Calculated properties

CdBeSeTe (Pmm2); LDA (remark: without LO-TO splitting); maximum zone-center phonon frequency (no LO-TO splitting) 471 cm^-1
α-trilithium nitride, biaxial ε∥ = -1%, (0001) plane; PBE; lattice parameter a 3.598 Å; cell parameter along the c axis 3.869 Å; ρ 1.333 g/cm3; mean nearest-neighbor separation 2.006 Å; min. Li–1NN distance 1.934 Å; longest Li bond length in the first coordination shell 2.077 Å [measured: unstrained Li3N (P6/mmm): a = 3.66, c = 3.89 Å; unstrained Li3N (hexagonal, P6/mmm): density 1.27 g/cm³ (298 K)]
ScCsTl₂F₆ (I4/m, no. 87); LDA; theoretical direct gap Eg,dir 4.014 eV
ordered Sr₀.₂₅Ca₀.₇₅F₂ (Pm3̄m, no. 221), +2% uniaxial deformation along [111]; PBEsol+D3(BJ); theoretical direct gap Eg,dir 6.966 eV
HfMgSi₂O₇ (C2, no. 5); PBE; effective mass of electrons 0.62 m_0
ScInO3 (R3c), on the lattice of ScBiO3; PBE (remark: doubtful); hole eff. mass (directional harmonic avg.) 0.894 m_0
GeHfO₃ (Pm3̄m, no. 221); PBEsol; lowest optical phonon frequency at Γ (imaginary shown as negative) -233.4 cm^-1; mean electronic dielectric constant ε∞ 8.249; long-wavelength index of refraction (isotropic average) 2.872; linear birefringence (e-ray index minus o-ray index) 0.000
AlTa5C6 (P-3m1); PBEsol; formation energy per atom -0.51 eV/atom
niobium monophosphide (NbP) (I4₁md, no. 109), biaxial ε∥ = -3%, (001) plane; HSE06; theoretical VBM–CBM gap 0.00 eV [measured: unstrained NbP (non-centrosymmetric tetragonal, I41md): band gap 0 eV (metallic, no gap)]
La2TaSbO8 (Cm), +2% biaxial strain in the (010) plane, other dimensions held; PBEsol; elastic strain energy 8.668 meV/atom; average in-plane normal stress (+ tensile, − compressive) 4.920 GPa
Fe₃Co₂ (R3̄m, no. 166); PBE; formation energy per atom 0.08 eV/atom
TiZr₂O₆ (P3̄m1, no. 164); SevenNet-0 (machine-learned potential); average volume per atom 10.7 Å3/atom
NiAl3 (Imm2), on the lattice of TiAl3; r2SCAN; theoretical VBM–CBM gap 0.00 eV [measured: unstrained NiAl3 (Pnma): band gap 0 eV (metallic, no gap)]
niobia (Nb₂O₅) (Pbam, no. 55); PBEsol; average volume per atom 17.2 Å3/atom [measured: Nb2O5 (C2/c): volume 11.91 Å³/atom (diffraction)]
GeSiO4 (P21212), +1.2% biaxial strain in the (100) plane; PBEsol (remark: without LO-TO splitting); maximum zone-center phonon frequency (no LO-TO splitting) 822 cm^-1
In₂YLaO₆ (P3m1, no. 156); HSE06; theoretical direct gap Eg,dir 2.935 eV
MoTiN₂ (P3̄m1, no. 164), at a pressure of 15 GPa; PET-MAD-S 1.6 (machine-learned potential); average volume per atom 9.4 Å3/atom
NbCoF₆ (P4₂/mcm, no. 132); r2SCAN; magnetic moment per atom 0.50 μ_B/atom
InGa2As3 (Imm2), +1% biaxial strain in the (010) plane; PBEsol; longest As bond length in the first coordination shell 2.640 Å; out-of-plane strain normal to (010) -0.585 %
hcp copper, (0001) in-plane biaxial strain of +2%, no out-of-plane cell relaxation; PBE; theoretical VBM–CBM gap 0.00 eV [measured: unstrained Cu (phase not stated): band gap 0 eV (a metal, no gap)]
lanthanum orthoniobate (LaNbO₄) (P2/c, no. 13); r2SCAN; average volume per atom 13.8 Å3/atom [measured: LaNbO4 (C2/c): volume 13.95 Å³/atom (diffraction)]
Al₂GaBN₄ (Pm, no. 6), at a pressure of 12 GPa; GW (G0W0@PBE); theoretical direct gap Eg,dir 5.108 eV
Mo₂W₃HfN₆ (C2/m, no. 12), at a pressure of 4 GPa; LDA; average volume per atom 9.9 Å3/atom
AgNaTe (P4/nmm, no. 129); r2SCAN; Debye temperature from elastic constants 175.6 K